DFT results

Calculations on HfO₈Si₃ in No. 115 (P = 12 GPa) with CHGNet 0.3.0 (machine-learned potential) yield a volume per atom of 10 Å^3/atom.
Calculations on Ga2AlInS6 in Cm with GGA-PBE yield a volume per atom of 22 Å^3/atom.
With RPBE, we obtain for CdHg₂S₃ in No. 44 (remark: doubtful: the gap is so narrow that the bands may be inverted) an electron effective mass m* of 0.03 m_0.
Calculations on Hg₃S₃Se₂TeZn₃ in No. 157 (constrained to the Cd₃Hg₃S₃TeSe₂ lattice) with HSE06 yield a computed smallest valence-to-conduction band gap at the same k-point of 0.842 eV.
Experiment gives CuNaSe (P4/nmm) a volume of 19.11 Å³/atom (diffraction). Calculations on CuNaSe in No. 129 with r²SCAN yield a volume per atom of 19 Å^3/atom.
Calculations on ordered InP₀.₈As₀.₂ in No. 44 (-1.5% uniaxial strain parallel to [010]) with PBE+D4 yield a volume per atom of 26 Å^3/atom.
With r²SCAN, we obtain for ordered BeSe₀.₇₅S₁.₂₅ in No. 1 (remark: doubtful) an electron effective mass m* of 0.38 m_0.
With LDA, we obtain for ordered Cd₀.₅Zn₀.₅Se in No. 115 a volume per atom of 25 Å^3/atom.
Calculations on BaFe2Te3 in Cmcm with GGA-PBEsol (remark: doubtful) yield a volume per atom of 28 Å^3/atom.
Calculations on B2PN in P-4m2 with MACE-MPA-0 (machine-learned potential) (remark: doubtful: it relaxed to a cell whose proportions differ from the given one's by over 8%) yield a wavenumber of the lowest-lying optical phonon at the Brillouin zone centre (negative if imaginary) of 313.3 cm-1.
Calculations on KO₆Sn₂Y in No. 38 (initial space group Cm) with SCAN yield a volume per atom of 13 Å^3/atom.
Experimentally, unstrained CaO3Zr (perovskite type, Pnma) has a density of 4.621 g/cm³ (X-ray cell volume). With r²SCAN, we obtain for CaO₃Zr in No. 8 (biaxial ε∥ = -1.6%, (010) plane) a lattice parameter a of 13.86 angstrom, a b-axis lattice constant of 3.405 angstrom, a c-axis length of 8.320 angstrom, a crystal density of 4.629 g/cm³, an average nearest-neighbor distance of 2.088 angstrom and a min. Zr–1NN distance of 1.941 angstrom.
With SCAN, we obtain for PPb₅ in No. 155 a DOS within ~0.2 eV of EF of 0.503 states/eV per atom.
With AM05+U, we obtain for LiZnSb in P63mc (+2.4% uniaxial strain along [010], other dimensions held) a harmonic mean of the directional hole effective masses of 0.164 m_0.
With PET-OMat-S (machine-learned potential), we obtain for InLa in No. 221 (constrained to the ThLa lattice) (remark: without LO-TO splitting) a top zone-centre optical mode of 72 cm-1.
With GGA-PBEsol, we obtain for AlGaIn₄Sb₆ in No. 156 a ΔEf of -0.1 eV atom⁻¹.